monoclinic Ca4TaNbN6 (space group C2, monoclinic) by hybrid DFT (HSE06) -> transverse speed of sound in a polycrystal 3.485 km/s, elastic Debye temperature 467.2 K
tetragonal Al6PAs3Sb2 (space group P-4m2, tetragonal) by DFT-PBEsol -> transverse speed of sound in a polycrystal 3.095 km/s, elastic Debye temperature 353.7 K
monoclinic Ru4As6BiP (space group Cm, monoclinic) by PET-OMAD-S (machine-learned potential) -> transverse speed of sound in a polycrystal 3.188 km/s, elastic Debye temperature 408.6 K
Ba2SnS4 (space group Ama2) by DFT-PBEsol -> transverse speed of sound in a polycrystal 1.887 km/s, elastic Debye temperature 203.4 K
BiSbIn2S6 (space group Pm) by DFT-PBEsol -> transverse speed of sound in a polycrystal 1.655 km/s, elastic Debye temperature 188.4 K
triclinic HgHCl (space group P1, triclinic) by HSE06+D3(BJ) -> transverse speed of sound in a polycrystal 0.881 km/s, elastic Debye temperature 103.4 K
tetragonal In4GaAl3P8 (space group I-4m2, tetragonal) by DFT-PBEsol -> transverse speed of sound in a polycrystal 3.136 km/s, elastic Debye temperature 367.5 K
monoclinic AgHg2InSe3S (space group Cm, monoclinic) by PET-OMat-S (machine-learned potential) -> transverse speed of sound in a polycrystal 1.448 km/s, elastic Debye temperature 157.8 K
Ni3IrCo4 (space group C222) by PET-OMat-S (machine-learned potential) -> transverse speed of sound in a polycrystal 2.970 km/s, elastic Debye temperature 437.1 K
CsCl-type CoAl by DFT-PBEsol -> transverse speed of sound in a polycrystal 4.462 km/s, elastic Debye temperature 657.0 K; vs experimental value: Debye temperature 630 K (calorimetric, adiabatic low-temperature calorimetry)
orthorhombic Sr2AgZn (space group Amm2, orthorhombic) by hybrid DFT (HSE06) -> transverse speed of sound in a polycrystal 1.475 km/s, elastic Debye temperature 153.7 K
triclinic MnGa2S3O (space group P1, triclinic) by DFT-PBEsol -> transverse speed of sound in a polycrystal 2.537 km/s, elastic Debye temperature 315.9 K